PBEsol run on C2 Se1 Sn4 Te1 (P6̄m2, #187) finished: volume = 19.8 Å³/atom
HSE06+D3(BJ) run on C20H12N4S4 (C2/c) (remark: doubtful: the cell isn't fully relaxed) finished: volume = 11.0 Å³/atom; vs experiment: volume 11.37 Å³/atom (293 K, diffraction)
HSE06 run on Ag1 Br6 Cs2 Sc1 (Fm3̄m, #225) finished: volume = 34.1 Å³/atom
HSE06 run on As1 O4 P1 (I4₁/a, #88), at 6 GPa finished: volume = 9.6 Å³/atom; vs experiment: As1 O4 P1 (Pnma) at ambient pressure: volume 12.71 Å³/atom (diffraction)
PET-OMat-S (machine-learned potential) run on Mn2FeAs (F-43m), +3% biaxial strain in the (110) plane finished: volume = 12.1 Å³/atom
MACE-MPA-0 (machine-learned potential) run on Ga3BP4 (I-42m) finished: volume = 18.2 Å³/atom
r2SCAN run on Cs4 Hg1 P2 (R3̄m, #166) finished: volume = 45.4 Å³/atom
r2SCAN run on C1 N3 Ti4 (Cmmm, #65), under uniaxial strain of +1.6% in the [010] direction finished: volume = 9.8 Å³/atom
HSE06 run on Ga2ScAl3N4P2 (Cm) finished: volume = 14.3 Å³/atom
rVV10 run on As7 Bi1 S12 (Pm, #6), +0.8% biaxial strain parallel to (010) finished: volume = 23.5 Å³/atom
r2SCAN+D3(BJ) run on C1 S2 (Cmce, #64), at 2 GPa finished: volume = 21.7 Å³/atom
PBEsol run on Ni1 Si3 Zr2 (P6₃/mmc, #194) finished: volume = 14.4 Å³/atom